Simulation summary

[r2SCAN] GaCo6Ge [#187]: bulk modulus B = 166 GPa
[r2SCAN] Mn3RuSi4 [R3]: maximum local magnetic moment = 2.47 Bohr magnetons, magnetization = 0.84 T, unsigned degree of spin polarisation at E_F = 76 %, ferromagnetic stabilization energy relative to the lowest competing magnetic order = 28 meV per magnetic atom
[r2SCAN] BeCu2O4 [#227]: spin-spiral energy gain over the lowest collinear state = 8.2 meV per magnetic atom, spin-spiral twist rate q = 279 ° per nm, pitch length of the magnetic spiral = 13 Å, angular deviation δθ from collinearity for the nearest twisted spin pair in the magnetic spiral = 55 degrees
[r2SCAN] GaFeCo2 [#225]: volume = 11.4 Å³ per atom [observed: volume = 11.80 Å³/atom (diffraction)]
[r2SCAN+rVV10] Ru2P2Se [#4]: ρ_calc = 7.46 g/cm3, energy above the lowest-energy combination of other phases = 72 meV/atom, cohesive energy of the solid = 5.25 eV/atom, N(E_F) = 0.24 per eV per atom
[r2SCAN+U] UMn2CdO6 [#146]: bulk modulus B = 132 GPa
[r2SCAN+rVV10] Sn3HfO5 [#14]: volume = 16.9 Å³ per atom
[r2SCAN+U] VIn3Fe2O9 [#186]: bulk modulus B = 186 GPa